Computed values

## CdCs₃Br₄Cl (space group #140)
r2SCAN+rVV10 results
volume: 38.0 Å³/atom

## KSiHS (space group P21/m)
r2SCAN+rVV10 results
electron mass in the lightest direction: 0.14 mₑ
electron mass in the heaviest direction: 24.69 mₑ
density-of-states mass of the electrons: 1.51 mₑ
electrons' distance to the next band at their edge: 0.72 eV
electrons' least distance to the next band, among the states near their edge: 0.66 eV
hole mass in the lightest direction: 0.28 mₑ

## Y5Pd2Tl (space group Cmcm)
r2SCAN results
net moment: 0.13 μB/atom

## AlBaSi (space group #187)
r2SCAN results
net moment: 0.00 μB/atom

## Li2Sr2Ta3O10 (space group I4/mmm), (103) surface
r2SCAN results
surface energy: 1.08 J/m2

## cubic potassium antimonide (space group #225)
r2SCAN+rVV10 results
volume: 36.8 Å³/atom
lab value: volume 38.29 Å³/atom (diffraction)

## ClV⁺ center in 3C-SiC with one side and one back Sn atom under (+2, +2, −2)% strain
PBE (216 sites) results
zero-field splitting D: 767.8 MHz
contact coupling a of ¹³C at C1: 81.4 MHz
dipolar coupling b of ¹³C at C1: 19.2 MHz

## GaN: GaN with 1 C and 1 Mg added, and 2 Ga and 1 N removed, in charge state −2, structure 6503fc
r2SCAN results
energy from the start: -0.15 eV

## HfGaSb (space group P4/nmm), (001) surface
r2SCAN results
surface energy: 0.56 J/m2

## Be₃Li₂S₄ (space group #115)
HSE06 results
calculated band gap: 3.45 eV

## hcp Cd (space group P63/mmc)
r2SCAN results
net moment: 0.00 μB/atom

## Zn₂Pt₃La (space group #191)
r2SCAN results
energy of formation: -0.93 eV/atom